First-principles data

| Compound | Space group | Case | experiment | Theory | Remark | Result |
|---|---|---|---|---|---|---|
| Fe2C | Pnnm | no spin | - | GGA-PBEsol | - | density of states N(E) averaged over approximately EF ± 0.2 eV 1.799 states/eV per atom; energy relative to the ferromagnetically initialized state 134.1 meV per Fe atom |
| GeSi2O6 | #5 | +1.5% biaxial strain in the (100) plane | - | r²SCAN | - | average electron effective mass 0.53 m_0 |
| rock-salt NaCl | - | +3% uniaxial strain along [111] | - | GGA-PBEsol | - | energy relative to the unstrained structure 1.629 meV atom⁻¹; longitudinal stress in uniaxial tension (+) or compression (−) 0.985 GPa |
| Li2SbNbO6 | #146 | - | - | GGA-PBE | - | computed bandgap 2.66 eV |
| InGaPAs | R3m | - | - | GFN1-xTB (tight binding) | - | V/N 24.4 Å3/atom |
| Ni2AgIn | #187 | +3% biaxial strain in the (0001) plane | - | r²SCAN | - | density of states N(E) averaged over approximately EF ± 0.4 eV 0.688 states/eV per atom |
| LuAu2B2C | #139 | - | - | PW91 | - | density of states N(E) averaged over approximately EF ± 0.2 eV 0.226 states/eV per atom |
| Al3Te2S | #139 | at 3 GPa | - | GGA-PBEsol | - | V/N 21.1 Å3/atom |
| In2SSe2 | P3m1 | at 3 GPa | - | PBE+D4 | - | V/N 23.0 Å3/atom |
| Ta2NbN3 | #156 | - | - | PET-OMat-S (machine-learned potential) | - | E_form -0.75 eV/atom |
| θ-Al2O3 | - | - | - | GGA-PBE | - | d_min(O–first shell) 1.771 Å; longest center-to-vertex distance in the O coordination polyhedron 2.022 Å |
| HfNbCr2Mo4 | P4/mmm | on the lattice of HfNbW2Mo4 | - | r²SCAN | - | avg. NN distance rNN 2.765 Å; average distance from the Cr site to its 8 nearest neighbors 2.775 Å |
| ZnGeO2 | #129 | - | - | HSE06@PBE | - | computed bandgap 2.48 eV |
| ordered Na0.25Rb0.75H | #42 | - | - | PET-MAD-S 1.6 (machine-learned potential) | - | V/N 23.9 Å3/atom |
| Rh6AgNi | #187 | - | - | revTPSS | - | density of states N(E) averaged over approximately EF ± 0.2 eV 1.459 states/eV per atom; near-EF spin polarization -37.53 %; highest spin moment of any atom 0.979 Bohr magnetons |
| SrCu2As2 | #164 | - | - | WC | doubtful: it includes the strain energy of another functional's geometry | E_form -0.41 eV/atom |
| MnPS3 | - | two-dimensional crystal, +1.5% biaxial strain in its plane | - | HSEsol | - | electron affinity (EA) 4.48 eV |
| inverse perovskite Ti3AlN | - | - | - | LAK | - | V/N 14.3 Å3/atom |
| ordered Ga0.625Al0.375Se | #156 | - | - | PBE+D3 | doubtful: it includes the strain energy of another functional's geometry | E_form -0.66 eV/atom |
| fluorite HfH2 | #225 | - | HfH2 (I4/mmm): volume = 8.77 Å³/atom (diffraction) | GGA-PBE | - | V/N 8.8 Å3/atom |
| MgPb | #187 | - | - | GGA-PBEsol | without LO-TO splitting | highest Γ-point phonon frequency 184 cm-1 |
| Ti2SiO6 | #5 | -3% uniaxial strain along [001] | - | GGA-PBEsol | - | lattice parameter along the a axis 9.034 Å; cell parameter along the b axis 5.614 Å; unit-cell edge length c 5.759 Å; mass per unit volume 2.502 g/cm^3; avg. NN distance rNN 1.711 Å; d_min(Ti–first shell) 1.800 Å |
| ordered Ga1.5Al0.5BN3 | #38 | - | - | rev-vdW-DF2 | - | average electron effective mass 0.34 m_0 |
| ordered Sc0.25In0.25Al0.5N | #6 | - | - | GGA-PBEsol | - | computed minimum direct energy gap 2.306 eV |